r²SCAN gives Ga4As3Sb in R3m (-0.8% biaxial strain in the (0001) plane) a lattice constant a of 4.060 Å, a cell length c of 40.27 Å, a density ρ of 5.420 g cm⁻³, a ⟨dNN⟩ of 2.470 Å, a distance from arsenic to the closest atom in its first coordination shell of 2.445 Å and a longest As bond length in the first coordination shell of 2.477 Å.
PBE predicts that NaBiH6 in R-3, No. 148 (under biaxial strain of -1.5% in the (0001) plane) (remark: doubtful) has a lattice constant a of 5.008 Å.
PBEsol predicts that MoFe2Al in I4/mmm (+2.25% biaxial strain in the (001) plane) has a lattice constant a of 4.231 Å, a cell length c of 5.602 Å, a density ρ of 7.770 g cm⁻³, a ⟨dNN⟩ of 2.537 Å, a distance from iron to the closest atom in its first coordination shell of 2.537 Å and a longest Fe bond length in the first coordination shell of 2.537 Å.
PBE+U predicts that Pb4Ni2W2O13 in Imm2, No. 44 has a lattice constant a of 7.377 Å, a lattice constant b of 7.540 Å and a cell length c of 10.46 Å.
PBEsol gives Nb4ZrN5 in R-3m (at 6 GPa) a lattice constant a of 3.104 Å, a cell length c of 37.89 Å, a density ρ of 8.399 g cm⁻³, a ⟨dNN⟩ of 2.183 Å and an average distance from the Nb site to its 6 nearest neighbors of 2.182 Å.
PBEsol predicts that Co3Cu3Sn2 in R-3m has a lattice constant a of 4.173 Å, a cell length c of 20.86 Å, a density ρ of 9.576 g cm⁻³ and a ⟨dNN⟩ of 2.522 Å.
PBE predicts that Pb2BiTaO6 in Pmm2, No. 25 (external pressure of 1.5 GPa) has a lattice constant a of 3.945 Å, a lattice constant b of 7.993 Å, a cell length c of 5.444 Å, a density ρ of 8.710 g cm⁻³ and a ⟨dNN⟩ of 2.096 Å.
PBE predicts that CrTiZrN3 in Imm2, No. 44 has a lattice constant a of 3.074 Å, a lattice constant b of 4.396 Å, a cell length c of 9.160 Å, a density ρ of 6.255 g cm⁻³, a ⟨dNN⟩ of 2.111 Å and a distance from chromium to the closest atom in its first coordination shell of 2.072 Å.
PBE+U gives Sm2MnSbO7 in Imma, No. 74 a lattice constant a of 7.235 Å, a lattice constant b of 7.562 Å and a cell length c of 10.50 Å.
PBE predicts that Ba2TiMoO6 in P4/mmm, No. 123 (under biaxial strain of -1% in the (001) plane) has a lattice constant a of 3.985 Å, a cell length c of 8.205 Å, a density ρ of 6.555 g cm⁻³, a ⟨dNN⟩ of 2.165 Å, a distance from molybdenum to the closest atom in its first coordination shell of 1.993 Å and a longest Mo bond length in the first coordination shell of 2.071 Å.
PBEsol predicts that Na3Au2 in P4/mmm, No. 123 (external pressure of 2 GPa) has a lattice constant a of 3.649 Å, a cell length c of 15.75 Å, a density ρ of 7.331 g cm⁻³, a ⟨dNN⟩ of 2.933 Å and a mean first-shell distance at the Au site of 2.948 Å.
PBE predicts that RbCuMnN2 in P-4m2, No. 115 (external pressure of 1.5 GPa) has a lattice constant a of 3.590 Å, a cell length c of 6.321 Å, a density ρ of 4.729 g cm⁻³, a ⟨dNN⟩ of 2.176 Å, a distance from manganese to the closest atom in its first coordination shell of 1.990 Å and a longest Mn bond length in the first coordination shell of 1.990 Å.
PBEsol predicts that stishovite (SiO2) in P42/mnm (+3% uniaxial strain along [110]) has a lattice constant a of 4.263 Å, a cell length c of 2.662 Å, a density ρ of 4.126 g cm⁻³, a ⟨dNN⟩ of 1.765 Å, a distance from silicon to the closest atom in its first coordination shell of 1.757 Å and a longest Si bond length in the first coordination shell of 1.882 Å. Experiment gives unstrained SiO2 (stishovite, P42/mnm) a = 4.178 Å (296 K, X-ray diffraction) and a density of 4.3 g/cm³ (approximate value).
PBEsol predicts that WTiO4 in Cmmm has a lattice constant a of 6.622 Å, a lattice constant b of 6.852 Å, a cell length c of 2.834 Å, a density ρ of 7.638 g cm⁻³, a ⟨dNN⟩ of 1.968 Å and a distance from tungsten to the closest atom in its first coordination shell of 1.952 Å.
PBE predicts that MgCd2Zn2O5 in C2/m (-0.75% uniaxial strain along [100]) has a lattice constant a of 9.926 Å, a lattice constant b of 4.562 Å, a cell length c of 7.110 Å, a density ρ of 6.620 g cm⁻³, a ⟨dNN⟩ of 2.144 Å and a distance from zinc to the closest atom in its first coordination shell of 2.126 Å.
PBEsol predicts that ordered In0.75Ga0.25P0.25As0.75 in R3m, No. 160 has a lattice constant a of 4.191 Å, a cell length c of 41.24 Å, a density ρ of 5.320 g cm⁻³, a ⟨dNN⟩ of 2.545 Å, a distance from arsenic to the closest atom in its first coordination shell of 2.452 Å and a longest As bond length in the first coordination shell of 2.623 Å.
PBEsol gives tungsten trioxide in Pm-3m, No. 221 a lattice constant a of 3.808 Å, a density ρ of 6.971 g cm⁻³, a ⟨dNN⟩ of 1.904 Å, a distance from tungsten to the closest atom in its first coordination shell of 1.904 Å and a longest W bond length in the first coordination shell of 1.904 Å. Experiment gives WO3 (Pm-3m) a = 3.772 Å (powder). Experiment gives WO3 (P21/c) a density of 7.16 g/cm³ (crystalline, approximate).
PBE+D3(BJ) predicts that 1T-SnSe2 in P-3m1 has a lattice constant a of 3.840 Å, a cell length c of 6.008 Å, a density ρ of 5.988 g cm⁻³ and a ⟨dNN⟩ of 2.730 Å. Measurements on it find a = 3.807, c = 6.128 Å (diffraction) and a density of 6.01 g/cm³ (trigonal).
rev-vdW-DF2 predicts that AlBN2 in P-3m1 has a lattice constant a of 2.880 Å, a cell length c of 13.84 Å, a density ρ of 2.199 g cm⁻³ and a ⟨dNN⟩ of 1.663 Å.
PBEsol predicts that 2H-barium manganite in P6_3/mmc, No. 194 (under biaxial strain of -0.75% in the (0001) plane) has a lattice constant a of 5.620 Å, a cell length c of 4.878 Å, a density ρ of 5.981 g cm⁻³, a ⟨dNN⟩ of 2.088 Å, a distance from manganese to the closest atom in its first coordination shell of 1.906 Å and a longest Mn bond length in the first coordination shell of 1.906 Å. As measured, unstrained BaMnO3 (P63/mmc) has a = 5.699, c = 4.815 Å (diffraction). As measured, unstrained BaMnO3 (β, hexagonal, P63/mmc) has a density of 6.11 g/cm³ (X-ray density).
PBEsol gives Ga2AlAs3 in P3m1 (-2.25% biaxial strain in the (0001) plane) a lattice constant a of 3.919 Å, a cell length c of 19.84 Å, a density ρ of 4.922 g cm⁻³, a ⟨dNN⟩ of 2.420 Å, a distance from aluminum to the closest atom in its first coordination shell of 2.421 Å and a longest Al bond length in the first coordination shell of 2.456 Å.
PBE gives GeSi2N4 in P2_1/m, No. 11 (under biaxial strain of +0.8% in the (001) plane) a lattice constant a of 7.876 Å, a lattice constant b of 3.018 Å, a cell length c of 7.830 Å, a density ρ of 3.808 g cm⁻³, a ⟨dNN⟩ of 1.766 Å and a distance from germanium to the closest atom in its first coordination shell of 1.843 Å.
PBEsol predicts that ordered Cd0.8Hg0.2Te in I-4, No. 82 (under biaxial strain of +1% in the (001) plane) has a lattice constant a of 10.37 Å, a cell length c of 6.404 Å, a density ρ of 6.214 g cm⁻³, a ⟨dNN⟩ of 2.816 Å, a distance from cadmium to the closest atom in its first coordination shell of 2.815 Å and a longest Cd bond length in the first coordination shell of 2.816 Å.
PBEsol predicts that CrAuO2 in R-3m (at 10 GPa) has a lattice constant a of 2.921 Å, a cell length c of 18.16 Å, a density ρ of 10.43 g cm⁻³ and a ⟨dNN⟩ of 1.974 Å.
PBE+U predicts that Na5MnSbO6 in P-31c, No. 163 has a lattice constant a of 5.878 Å and a cell length c of 12.57 Å.
PBE gives Ta6Mn16Si7 in R-3m a lattice constant a of 8.040 Å and a cell length c of 19.60 Å.
PBEsol gives Bi2RuFeO6 in R3 (-0.5% biaxial strain in the (0001) plane) a lattice constant a of 5.590 Å, a cell length c of 13.41 Å, a density ρ of 9.207 g cm⁻³, a ⟨dNN⟩ of 2.065 Å, a distance from iron to the closest atom in its first coordination shell of 1.967 Å and a longest Fe bond length in the first coordination shell of 2.103 Å.
PBE predicts that NiCuCd4 in P6_222, No. 180 has a lattice constant a of 5.299 Å and a cell length c of 13.66 Å.
PBE predicts that Ag2Cu3NiAl2 in R3m (at 3 GPa) has a lattice constant a of 4.242 Å, a cell length c of 20.87 Å, a density ρ of 7.951 g cm⁻³, a ⟨dNN⟩ of 2.509 Å and a mean first-shell distance at the Al site of 2.681 Å.
r²SCAN predicts that Zn7S4Se3 in R3m, No. 160 (under biaxial strain of +0.8% in the (0001) plane) has a lattice constant a of 3.925 Å, a cell length c of 66.47 Å, a density ρ of 4.622 g cm⁻³, a ⟨dNN⟩ of 2.367 Å, a distance from sulfur to the closest atom in its first coordination shell of 2.330 Å and a longest S bond length in the first coordination shell of 2.377 Å.
LDA gives Co2AlPb2 in P-3m1, No. 164 a lattice constant a of 3.992 Å, a density ρ of 10.25 g cm⁻³, a ⟨dNN⟩ of 2.514 Å, a distance from aluminum to the closest atom in its first coordination shell of 2.393 Å and a longest Al bond length in the first coordination shell of 2.393 Å.
PBE gives ordered Cd0.5Zn0.5MnTe2 in R3m, No. 160 a lattice constant a of 4.518 Å, a cell length c of 44.07 Å, a density ρ of 5.104 g cm⁻³, a ⟨dNN⟩ of 2.733 Å, a distance from zinc to the closest atom in its first coordination shell of 2.685 Å and a longest Zn bond length in the first coordination shell of 2.739 Å.